Simulation summary

At the r2SCAN meta-GGA level, chalcopyrite zinc tin antimonide shows an electronic contribution to the dielectric constant from r2SCAN of 17.95. At the r2SCAN meta-GGA level, Ca4Ti4O11 (space group P1) shows a G of 86 GPa and a Young's modulus of elasticity of 219 GPa. At the r2SCANh level, Zn12W11TeO48 (space group C2) shows an average volume per atom of 10.9 Å³ per atom. According to the study of doping limits (r2SCAN+rVV10, against HSE06's band edges), Ag2GeSeS2 (space group Cmc21, No. 36) has an n-type doping limit below the CBM of 0.26 eV, a p-type dopability limit above the valence band edge of 0.03 eV and a larger of the n-type and p-type doping limits of 0.26 eV. At the r2SCAN meta-GGA level, Zr6NiSb2 (space group P-62m, No. 189) shows an E_f of -0.65 eV atom⁻¹. According to DFT-LDA, the (001) surface of Mg3Rh3Ga (space group I4mm) has a γ_surf of 0.58 J/m2. At the r2SCAN meta-GGA level, CuBSeS (space group I212121, No. 24) shows a G of 60 GPa and a Young's modulus of elasticity of 151 GPa. According to r2SCAN meta-GGA, Cu at infinite dilution in MnCoGe4 (space group I4/m, No. 87) has a ΔH_sol(Cu on Ge site) of 0.02 eV, a ΔH_sol(Cu on Ge site) at saturation of 0.02 eV and a ΔV per Cu-for-Ge substitution of -3.1 Å3. According to HSE06 hybrid DFT, MgIrO4 (space group P21/c, No. 14) has an E_f of -1.22 eV atom⁻¹. At the G0W0@HSE06 level, PbSb2Te4 (space group R-3m, No. 166) (start: HSE06) shows a minimum direct energy gap Eg from HSE06-based G₀W₀ of 0.48 eV and an Eg^dir − Eg (HSE06+G0W0) of 0.00 eV. According to r2SCAN meta-GGA, InGa2AlO6 (space group P21/m) has a ρ of 5.66 g/cm³, an energy relative to the most stable decomposition products of 30 meV/atom and an E_coh of 5.15 eV atom⁻¹. At the r2SCAN meta-GGA level, Y3U2O10 (space group C2/m, No. 12) (remark: without LO-TO splitting) shows a maximum zone-center phonon frequency (no LO-TO splitting) of 647 1/cm. According to r2SCAN+rVV10, Ba3AlP3 (space group Cmce, No. 64) has an average volume per atom of 30.2 Å³ per atom. Experiment gives it a volume of 30.23 Å³/atom (200 K, diffraction). According to r2SCAN+rVV10, L21 YAg2In has a bulk modulus K of 90 GPa. At the r2SCAN+rVV10 level, Lu3BiSe2 (space group P-3m1) shows an average volume per atom of 24.1 Å³ per atom. At the HSE06, as a correction to r2SCAN+rVV10 level, the (201) surface of RaNbO2N (space group P4/mmm) (remark: about 0.8 eV more on a face of like energy) shows an ionisation energy calculated with HSE06 of 4.48 eV and an electron affinity χ of the lowest-energy surface calculated with HSE06 of 3.46 eV.